Computed values

PET-OMAD-S (machine-learned potential) predicts that Ba₂GeSe₄ in P2₁/m, No. 11 (+2% (100) biaxial strain) has a mean atomic volume of 30.5 Å³ per atom. In the lab, unstrained Ba2GeSe4 (P21/m) shows a volume of 30.72 Å³/atom (diffraction).